SrLuCuS3 (Cmcm): theory against experiment

Volume. Calculations give 21.35 Å³/atom with PBE, 22.76 Å³/atom with BLYP, 20.71 Å³/atom with r²SCAN+rVV10, 20.52 Å³/atom with HSEsol, 21.03 Å³/atom with r²SCAN+SOC, 21.05 Å³/atom with r2SCAN, 19.59 Å³/atom with LDA, 20.52 Å³/atom with AM05, 21.06 Å³/atom with MACE-MPA-0 (machine-learned potential), 20.32 Å³/atom with PBEsol, 20.39 Å³/atom with PET-OMAD-S (machine-learned potential), 21.28 Å³/atom with HSE03 and 21.24 Å³/atom with HSE06. Measurements give 21.15 Å³/atom (298 K, diffraction).